DFT results

compound  symmetry  case  method  remark  result  observed
MgZr$_{4}$N$_{5}$  No. 87  -  PBEsol  -  lowest q = 0 optical phonon frequency ν$_{opt}$ (minus sign if imaginary) 186.0 cm^-1  -
Mg$_{3}$LaSc$_{2}$  No. 123  -  HSE06  -  lowest q = 0 optical phonon frequency ν$_{opt}$ (minus sign if imaginary) 73.78 cm^-1  -
LaGa2  P6/mmm  -1% uniaxial strain along [1-100]  LDA  -  N(E) within ~0.2 eV of E$_{F}$ 0.612 states/eV per atom; Fermi-surface average of v$_{F}$ 4.239 10⁵ m/s; energy relative to the unstrained structure 1.125 meV atom⁻¹; uniaxial tensile stress (negative in compression) -1.531 GPa  -
C$_{2}$H$_{5}$O$_{3}$Re  No. 14  -  HSE06+D3  -  unit-cell parameter a 6.444 Å; lattice constant b 5.221 Å; unit-cell edge length c 15.54 Å; mass density 3.525 g/cm3; mean nearest-neighbour distance 1.315 Å; interaxial angle β in the conventional cell 108.4 °  a = 6.421 Å (single crystal, 150 K, single-crystal X-ray diffraction, on the paper's own axes)
Cu2CdHfSe2Te2  Fmm2  -  PET-MAD-S 1.6 (machine-learned potential)  -  lowest q = 0 optical phonon frequency ν$_{opt}$ (minus sign if imaginary) 44.62 cm^-1  -
Cd$_{3}$In$_{2}$Al  No. 65  -3.6% biaxial strain in the (001) plane  r2SCAN  -  d$_{max}$ from In to its first coordination shell 3.607 Å; ε$_{zz}$ (z normal to the (001) plane) 3.925 %  -
Y$_{6}$ScAlN$_{8}$  No. 10  -  r²SCAN-L  -  calculated bandgap 0.46 eV  -
FeCuSbAsS$_{6}$  No. 146  -  r2SCAN  doubtful: it includes the strain energy of another functional's geometry  ΔH$_{f}$ -0.16 eV/atom  -
Ti$_{2}$Ir  No. 227  on the lattice of Ti2Co  r2SCAN  -  N(E) within ~0.4 eV of E$_{F}$ 1.050 states/eV per atom  -
Ir$_{3}$Zn$_{4}$  No. 166  -  PBEsol  -  atomic volume 14.6 Å³ per atom  -
NbWAu$_{8}$  No. 83  -  SCAN  -  spectral reflectance at 589 nm 49.12 %; refractive index at 589 nm 3.697; imaginary part of the refractive index at 589 nm 2.647; refractive index at 193 nm 1.361; imaginary part of the refractive index at 193 nm 2.248  -
Nb$_{6}$Si$_{2}$BC  No. 12  -  r2SCAN  -  mass density 7.218 g/cm3; mean nearest-neighbour distance 2.283 Å; unit-cell parameter a 10.39 Å; lattice constant b 3.367 Å; unit-cell edge length c 8.367 Å; interaxial angle β in the conventional cell 90.15 °  -